compound; symmetry; system; functional; remark; result; lab value
Al2Y6C; No. 225; -; r2SCAN; without LO-TO splitting; top zone-centre optical mode 444 cm^-1; -
beta-TaNO; P21/c; +2% biaxial strain in the (001) plane, other dimensions held; vdW-DF2; -; calculated bandgap 2.0 eV; unstrained TaNO (P21/c): band gap = 2.25 eV (powder, optical)
K2FrF3; No. 164; +1.2% axial strain in the [0001] direction; DD-RSH-CAM; doubtful: the differences between the cells may be largely numerical noise or rounding; calculated bandgap 10.8 eV; -
MgSrBaSb2; No. 36; -; HISS; -; conduction-band effective mass 0.29 m₀; -
Ba2MgO2Cl2; C2/m; -; PBEsol; -; "direction-averaged hole mass mh (harmonic mean) 2.150 m₀; G_VRH 19.61 GPa; Young's modulus (Voigt–Reuss–Hill average) 50.44 GPa; ν_VRH 0.286; longitudinal sound velocity vl (polycrystalline) 3.886 km/s"; -
CaSrS2; No. 166; -; r2SCAN; -; "cell parameter a 4.150 Å; unit-cell parameter c 20.35 Å; crystal density 3.148 g/cm^3; mean NN distance 2.910 Å"; -
CuPtMg2; No. 123; -; r²SCAN+SOC; -; mean atomic volume 15 Å³ per atom; -
BaCa2LaIr; P4/mmm; on the lattice of BaCa2LaNi; r2SCAN; -; out-of-plane (c-axis) ρλ product 24.95 10⁻¹⁶ Ω m²; -
HgCs2Br3Cl; No. 8; -; LDA; -; conduction-band effective mass 0.32 m₀; -
AlAgCs2Cl6; No. 225; -; r²SCAN+D3(BJ); without LO-TO splitting; top zone-centre optical mode 316 cm^-1; -
Ti3S2Se4; No. 156; -; MS0; -; electronic density of states near the Fermi level (within about 0.2 eV) 0.167 states/eV per atom; -
Cd2Zn5Te7; R3m; -; r2SCAN; without LO-TO splitting; top zone-centre optical mode 196 cm^-1; -
CdZnSrF6; No. 149; (0001) in-plane biaxial strain of +2%, no out-of-plane cell relaxation; r²SCAN+D4; -; "⟨ε∞⟩ 2.184; n_avg (long-wavelength limit, mean over directions) 1.478; ne − no -0.045"; -
InNi2CoSb; No. 156; -; PBEsol; -; E_form 0.0 eV/atom; -
InAg2Hf; No. 225; -; r2SCAN; -; "crystal density 11.13 g/cm^3; mean NN distance 2.911 Å; cell parameter a 6.723 Å; ⟨dNN⟩ (Hf site, 8-fold coordination) 2.911 Å"; -
Cs2SiS3; No. 12; -2.25% axial strain in the [010] direction; SCAN+rVV10; -; calculated smallest valence-to-conduction band gap at the same k-point 3.400 eV; -
Cd3Hg2Zn3S8; P3m1; -1% biaxial strain in the (0001) plane; PET-MAD-S 1.6+D3(BJ) (machine-learned potential); -; mean atomic volume 23 Å³ per atom; -
Y6Ge3Se2S; C2/m; -; r2SCAN; -; "crystal density 5.289 g/cm^3; mean NN distance 2.879 Å; cell parameter a 7.116 Å; cell length b 12.32 Å; unit-cell parameter c 7.146 Å; conventional-cell β 109.4 degrees"; -
In4P2AsSb; No. 111; -; TASK; -; direction-averaged hole mass mh (harmonic mean) 0.124 m₀; -
SnCu2STeSe; No. 4; -; r2SCAN; -; lowest zone-center optical phonon frequency (negative if imaginary) 41.86 cm^-1; -
Cs2SiClBr5; No. 107; -; PET-OMAD-S+D3(BJ) (machine-learned potential); -; lowest zone-center optical phonon frequency (negative if imaginary) 48.72 cm^-1; -
AlMg2NaSe4; No. 121; -; PBEsol; -; conduction-band effective mass 0.20 m₀; -
TiZnN2; No. 156; -; PBEsol; -; "⟨ε∞⟩ 12.26; n_avg (long-wavelength limit, mean over directions) 3.501"; -
WZn2CaAs4; No. 121; -; HISS; doubtful; calculated smallest valence-to-conduction band gap at the same k-point 0.671 eV; -